AlGaZn3 in #186 was studied in DFT (PBEsol), where its compression modulus equals 81 GPa.
BiLi4K2As in #25 was studied in MACE-MPA-0+D3(BJ) (machine-learned potential), where its compression modulus equals 23 GPa.
Within PET-MAD-S 1.6 (machine-learned potential), CaAl2B2O7 in R32 is found to have a compression modulus of 104 GPa.
Within DFT (PBEsol), HgSn2MgTe4 in #10 is found to have a compression modulus of 50 GPa.
Within PET-OMat-S (machine-learned potential), ThAg2Rb2S4 in #12 is found to have a compression modulus of 33 GPa.
Within PET-OMat-S+D3(BJ) (machine-learned potential), Ba4O3 in P-43m is found to have a compression modulus of 31 GPa.
Cs2Rb2KNa3S4 in Fmm2 was studied in DFT (PBEsol), where its compression modulus equals 21 GPa.
Within SevenNet-0 (machine-learned potential), PbTl2ICl3 in #8 is found to have a compression modulus of 11 GPa.
Ga3In3Y2N8 in #156 was studied in DFT (PBEsol), where its compression modulus equals 139 GPa.
Within rVV10, Sn2TiSiO6 in R3 is found to have a compression modulus of 47 GPa.
Within DFT (PBEsol), PtLiH in #123 is found to have a compression modulus of 111 GPa.
Within DFT (PBEsol), HgPb3Te4 in #123 is found to have a compression modulus of 46 GPa.
Within rVV10, Al2Zn2Se3Te2 in #164 is found to have a compression modulus of 37 GPa.
Within vdW-DF3-opt1, Cu7Te in Fm-3m is found to have a compression modulus of 134 GPa.
Within PET-OMAD-S (machine-learned potential), MgScCu2 in P63/mmc is found to have a compression modulus of 84 GPa.
ZnCu2Cl4 in #111 was studied in GFN1-xTB (tight binding), where its compression modulus equals 25 GPa.
BeCd2MgTe4 in #6 was studied in DFT (PBEsol), where its compression modulus equals 42 GPa.
Within DFT (PBEsol), AlNi2Mo in #123 is found to have a compression modulus of 215 GPa.
Sn2GaAlZn4Ba2 in #38 was studied in DFT (PBEsol), where its compression modulus equals 53 GPa.
AgScSrS3 in #63 was studied in MACE-MPA-0+D3(BJ) (machine-learned potential), where its compression modulus equals 64 GPa.
Zn4CuIr in #123 was studied in DFT (PBEsol), where its compression modulus equals 101 GPa.
Experiment gives ZrH2 (I4/mmm) a bulk modulus of 119 GPa (body-centred tetragonal, powder, synchrotron X-ray diffraction in diamond anvil cell). Within DFT (PBEsol), tetragonal zirconium dihydride is found to have a compression modulus of 141 GPa.
Within DFT (PBEsol), SnCaSe2 in #166 is found to have a compression modulus of 53 GPa.
Within DFT-LDA, Sn2Si2CGe3 in Pmm2 is found to have a compression modulus of 84 GPa.
Within SevenNet-0 (machine-learned potential), Ga2ZnY in #123 is found to have a compression modulus of 62 GPa.
Within rVV10, In4Te2SeS in #160 is found to have a compression modulus of 28 GPa.
Within HSE06 hybrid DFT, TaCa2RbO5 in #71 is found to have a compression modulus of 117 GPa.
InLi2RbBrCl5 in #1 was studied in DFT (PBEsol), where its compression modulus equals 15 GPa.
RhSc3Y3Si2 in #189 was studied in DFT (PBEsol), where its compression modulus equals 84 GPa.
Cd4SSe2Te in #25 was studied in MACE-MPA-0 (machine-learned potential), where its compression modulus equals 40 GPa.
Within DFT (PBEsol), RbBiSTe in R3m is found to have a compression modulus of 33 GPa.
Within MACE-MPA-0 (machine-learned potential), Ga3AlMn2Ti2 in #107 is found to have a compression modulus of 117 GPa.